Simulation summary

Ir3Pd [No. 166] was studied in HSE03, where its computed VBM–CBM gap equals 0.00 eV.
GaAl3N3P [No. 38] was studied in BEEF-vdW, where its computed VBM–CBM gap equals 0.00 eV.
B4N2PAs [R3m] (-0.5% uniaxial strain along [0001]) was studied in TM, where its computed VBM–CBM gap equals 0.00 eV.
When unstrained ZnO (P63mc) is measured, the band gap is 3.3 eV (298 K). Within GW (G₀W₀@PBEsol), BCT-zinc oxide ([001] axis strained by +2.4%, remaining dimensions unchanged) is found to have a computed VBM–CBM gap of 2.16 eV.
ordered Zn0.75Hg0.25Se [No. 215] was studied in HSE06, where its computed VBM–CBM gap equals 1.63 eV.
Within HSE06, Tl2BaSn2Te4 [No. 12] (-3% uniaxial strain parallel to [010]) is found to have a computed VBM–CBM gap of 0.57 eV.
When unstrained SrNbNO2 (alloy, I4/mcm) is measured, the band gap is 1.9 eV (optical absorption edge). Within LDA, SrNbNO2 [No. 108] (-0.5% uniaxial strain parallel to [110]) is found to have a computed VBM–CBM gap of 1.32 eV.
Experiment gives unstrained InSe (P63/mmc) a band gap of 1.34 eV (single crystal, 17 K, optical absorption edge). Within LDA, beta-indium monoselenide (+2% uniaxial strain parallel to [1-100]) is found to have a computed VBM–CBM gap of 0.16 eV.
Ca6GeO8 [No. 225] (at the lattice parameters of Sr6GeO8) was studied in WC, where its computed VBM–CBM gap equals 2.04 eV.
In the lab, LaRuSn3 (Pr3Rh4Sn13 type, Pm-3n) shows a band gap of 0 eV (a metal, no gap). LaRuSn3 [No. 107] was studied in HSE06, where its computed VBM–CBM gap equals 0.00 eV.
Within GW (G₀W₀@r2SCAN), Sc2CuAgSn2S6 [Cm] is found to have a computed VBM–CBM gap of 1.51 eV.
Within WC, Na2TiTeO6 [No. 148] is found to have a computed VBM–CBM gap of 2.09 eV.